formula  space group  system  functional  result  experimental value
MgHgTe2  I-42d, #122  As_Te center, 1/20 substitution  r²SCAN  substitutional energy 1.56 eV  -
L12 FePd3  -  Be_Pd center, 1/24 substitution  MACE-MPA-0 (machine-learned potential)  substitutional energy -0.27 eV  -
IrPdGe  P4/nmm  (100) surface, 7.7 Å film  r²SCAN  density of states within about 0.2 eV of the Fermi energy 0.548 states/eV per atom  -
Cu3GaAl2Se6  C2  Sn substituting for Al (site 1 of 3), 1 in 8  vdW-DF-C09  computed max. energy gap near EF 0.232 eV; computed energy gap between occupied and unoccupied states 0.000 eV  -
CsCrVCl6  P312, #149  v_Cl^× center, 27 atoms/cell  SCAN+rVV10  net spin magnetic moment per cell 19 μ_B; largest local magnetic moment (spin contribution) 3.694 μ_B  -
Ba2WO5  Pnma, #62  Pb_W center, 1/4 substitution  HSE  computed max. energy gap near EF 3.109 eV; computed energy gap between occupied and unoccupied states 3.109 eV  undoped Ba2WO5 (Pnma): band gap 3.9 eV (powder, UV-vis diffuse reflectance)
Co3IrPt4Si4  I-42m, #121  -  DFT-LDA  density of states within about 0.4 eV of the Fermi energy 0.773 states/eV per atom  -
Cu2SiTe3  Imm2  -  GGA-PBEsol  mean atomic volume 25.4 A^3/atom  -